## Na1 S1 Se2 Tl1 (Cm, monoclinic)
PBEsol results
remark: without LO-TO splitting
top zone-centre optical mode: 313 cm-1

## BaAg3In (I4mm)
PET-MAD-S 1.6 (machine-learned potential) results
remark: without LO-TO splitting
top zone-centre optical mode: 148 cm-1

## Ba1 Sb2 Sn1 Zn1 (Cmc21, orthorhombic), under 2 GPa pressure
r2SCAN results
remark: without LO-TO splitting
top zone-centre optical mode: 158 cm-1

## CdZn2SSe2 (I-4m2)
PBEsol results
remark: without LO-TO splitting
top zone-centre optical mode: 284 cm-1

## Pb3 Se4 (C2/m, monoclinic), in the Sn3Se4 lattice
PET-OMAD-S (machine-learned potential) results
remark: without LO-TO splitting
top zone-centre optical mode: 161 cm-1

## In4 N5 Y1 (I-4m2, tetragonal)
r2SCAN results
remark: without LO-TO splitting
top zone-centre optical mode: 599 cm-1

## Ba2 H2 Se1 (P-3m1, trigonal), under 2 GPa pressure
r2SCAN results
remark: without LO-TO splitting
top zone-centre optical mode: 796 cm-1

## SnHgS2 (P3m1), +1.5% uniaxial strain along [11-20], other dimensions held
r2SCAN results
remark: doubtful: it relaxed to a cell whose proportions differ from the given one's by over 8%; without LO-TO splitting
top zone-centre optical mode: 344 cm-1

## bismuth selenide bromide (P21/m, monoclinic)
LDA results
remark: without LO-TO splitting
top zone-centre optical mode: 186 cm-1
experimental value: BiSeBr (Pnma): highest zone-centre phonon 180 cm⁻¹ (film, Raman)

## Al1 B1 N1 P1 (Pmm2, orthorhombic), (010)-plane biaxial strain: -1%
PBEsol results
remark: without LO-TO splitting
top zone-centre optical mode: 811 cm-1

## Al5 Co1 La1 (P4/mmm, tetragonal), under 3 GPa pressure
PBEsol results
remark: without LO-TO splitting
top zone-centre optical mode: 388 cm-1

## B19 MoRh (Pmma, orthorhombic), shear strain of +1.5% between the [100] and [001] directions
HSE06 results
remark: without LO-TO splitting
top zone-centre optical mode: 236 cm-1

## Al1 B2 O6 Sr1 (R-3, rhombohedral)
HSE06 results
remark: without LO-TO splitting
top zone-centre optical mode: 1282 cm-1

## Cd6 S7 Zn1 (R3m, rhombohedral)
r2SCAN results
remark: without LO-TO splitting
top zone-centre optical mode: 325 cm-1

## Re1 Se1 Te1 (P3m1, trigonal)
r²SCAN+rVV10 results
remark: without LO-TO splitting
top zone-centre optical mode: 240 cm-1

## rock-salt gallium monotelluride, (001)-plane biaxial strain: +2.25%
LDA results
remark: without LO-TO splitting
top zone-centre optical mode: 119 cm-1
experimental value: unstrained GaTe (monoclinic layered, C2/m): highest zone-centre phonon 283 cm⁻¹ (single crystal, 300 K, micro-Raman)

## As2 Cd1 Mg1 P2 Sn2 (P1, triclinic)
r2SCAN results
remark: without LO-TO splitting
top zone-centre optical mode: 353 cm-1

## Fe1 Ga1 Si1 (F-43m, cubic), in the FeGaGe lattice
r2SCAN results
remark: doubtful: the cells may be in different spin or electronic states, so their differences needn't come from the stated change; without LO-TO splitting
top zone-centre optical mode: 295 cm-1

## Au2 Ni2 Sb1 Sn1 (I4mm, tetragonal)
PBEsol results
remark: without LO-TO splitting
top zone-centre optical mode: 201 cm-1

## Hf2 O8 Si1 Ti1 (I-4m2, tetragonal), under 3 GPa pressure
r2SCAN results
remark: without LO-TO splitting
top zone-centre optical mode: 987 cm-1

## Ca2 Cu3 Sb1 (R-3m, rhombohedral)
PBEsol results
remark: without LO-TO splitting
top zone-centre optical mode: 213 cm-1

## Ag1 At4 In1 (I-4, tetragonal), (001)-plane biaxial strain: +1.6%
r2SCAN results
remark: without LO-TO splitting
top zone-centre optical mode: 153 cm-1

## AlVO4 (F-43m), +2% biaxial strain in the (001) plane, other dimensions held
CHGNet 0.3.0 (machine-learned potential) results
remark: without LO-TO splitting
top zone-centre optical mode: 921 cm-1

## Fe1 Mo1 V2 (Fm-3m, cubic)
HSEsol results
remark: without LO-TO splitting
top zone-centre optical mode: 296 cm-1

## Ti4C2SiSn (P-6m2)
PBEsol results
remark: without LO-TO splitting
top zone-centre optical mode: 636 cm-1

## VWRhAu (Pmmm)
HSE12 results
remark: without LO-TO splitting
top zone-centre optical mode: 246 cm-1

## Sb2 Ta3 (R-3m, rhombohedral), in the Sc3Sb2 lattice
MACE-MPA-0 (machine-learned potential) results
remark: without LO-TO splitting
top zone-centre optical mode: 143 cm-1

## Ga1 Ti1 Zr2 (P4/mmm, tetragonal)
PBEsol results
remark: without LO-TO splitting
top zone-centre optical mode: 216 cm-1

## Al3 Nb2 Pt1 (P63/mmc, hexagonal)
HSE06 results
remark: without LO-TO splitting
top zone-centre optical mode: 535 cm-1

## CaCu2 (Imma), on the lattice of CaAu2
HSE06 results
remark: without LO-TO splitting
top zone-centre optical mode: 182 cm-1

## AuCd2InSe4 (Cm)
BEEF-vdW results
remark: without LO-TO splitting
top zone-centre optical mode: 197 cm-1

## Nb1 Ru2 Ta2 W1 (Cmmm, orthorhombic)
PBEsol results
remark: without LO-TO splitting
top zone-centre optical mode: 241 cm-1